{"compound": "CdZnGeO4", "space_group": "Imma", "method": "SevenNet-0 (machine-learned potential)", "remark": "without LO-TO splitting", "highest zone-center phonon frequency [cm-1]": 595}
{"compound": "InGaAl2Se6", "space_group": "R3", "method": "DFT-PBEsol", "remark": "without LO-TO splitting", "highest zone-center phonon frequency [cm-1]": 296}
{"compound": "Co2MoVSb4", "space_group": "P-6m2", "method": "PET-OMat-S (machine-learned potential)", "remark": "without LO-TO splitting", "highest zone-center phonon frequency [cm-1]": 258}
{"compound": "InGaSe2", "space_group": "R3m", "method": "r²SCAN+rVV10", "remark": "without LO-TO splitting", "highest zone-center phonon frequency [cm-1]": 269}
{"compound": "A15 V3Si", "space_group": "Pm-3n", "system": "on the lattice of V3Ge", "method": "DFT-r2SCAN", "remark": "without LO-TO splitting", "highest zone-center phonon frequency [cm-1]": 327}
{"compound": "rock-salt AgI", "method": "DFT-PBEsol", "remark": "without LO-TO splitting", "highest zone-center phonon frequency [cm-1]": 67, "experimental value": "AgI (P63mc): highest zone-centre phonon 112 cm⁻¹ (nanostructure, Raman scattering)"}
{"compound": "Hg2O", "space_group": "Pn-3m", "system": "on the lattice of Ag2O", "method": "MACE-MPA-0 (machine-learned potential)", "remark": "without LO-TO splitting", "highest zone-center phonon frequency [cm-1]": 502}
{"compound": "Ag2ClBr", "space_group": "R-3m", "system": "+3% biaxial strain in the (0001) plane, other dimensions held", "method": "DFT-PBE", "remark": "without LO-TO splitting", "highest zone-center phonon frequency [cm-1]": 134}